Computed values

Task: estimate the PET-OMAD-S (machine-learned potential) result for PtZnSn2 (P-3m1).
Answer: average volume per atom 20.8 Å^3/atom

Q: What does SevenNet-l3i5 (machine-learned potential) give for MgCdZnO₃ (P1) (ordering with P1 symmetry, 53% of pairs unlike)?
A: The average volume per atom is 13.8 Å^3/atom.

Q: What does mBJ give for InGa₂AlSb₄ (Pm)?
A: The orientationally averaged effective hole mass (harmonic average) is 0.087 m_0.

Task: estimate the DFT-PBEsol result for Hf2WC3 (I4/mmm).
Answer: DOS within ~0.2 eV of E_F 0.344 states/eV per atom

Task: estimate the PET-MAD-S 1.6 (machine-learned potential) result for trilithium nitride (P6/mmm) (biaxial ε_∥ = -1.5%, (101̄0) plane).
Answer: average volume per atom 10.6 Å^3/atom
Experiment gives unstrained Li3N (P6/mmm) a volume of 11.36 Å³/atom (diffraction).

Q: What does PET-OMAD-S (machine-learned potential) give for InAl₂Sb₃ (P3m1) (+0.5% [11̄00] uniaxial strain)?
A: The average volume per atom is 30.9 Å^3/atom.

Q: What does SevenNet-l3i5 (machine-learned potential) give for MgCdGa4O8 (F-43m)?
A: The average volume per atom is 11.4 Å^3/atom.

Q: What does r²SCAN+D3(BJ) give for AlGa₂N₃ (P3m1)?
A: The calculated smallest direct gap is 2.429 eV.
Experimentally, AlGa2N3 (alloy, P63mc) has a band gap of 4.09 eV (film, photoluminescence peak).

Task: estimate the DFT-PBEsol result for zinc silicon nitride (P3m1) (-0.8% [11̄00] uniaxial strain).
Answer: average volume per atom 10.4 Å^3/atom

Q: What does DFT-PBEsol give for CoPd₃ (P4/mmm) (at 16 GPa)?
A: The average volume per atom is 12.8 Å^3/atom.

Q: What does DFT-r2SCAN give for ordered Sn₀.₂₅Ge₀.₇₅O₂ (P2) (+2% [001] uniaxial strain)?
A: The average volume per atom is 9.9 Å^3/atom.

Task: estimate the revPBE result for CoAg₃ (Cmmm).
Answer: DOS within ~0.2 eV of E_F 0.708 states/eV per atom, average Fermi velocity 4.519 10⁵ m/s, spin polarization ratio near the Fermi energy -58.66 % and maximum local spin moment 1.837 μB